First-principles data

At the GW (G0W0 from r²SCAN) level, beta-bismuth niobate (start: r²SCAN) shows a calculated band-gap energy of 4.15 eV. In the lab, BiNbO4 (P-1) shows a band gap of 3.36 eV (powder, diffuse reflectance). At the r²SCAN+rVV10 level, the (100) facet of orthorhombic Rh2CaO4 in Pnma shows an ionisation energy of 2.39 eV.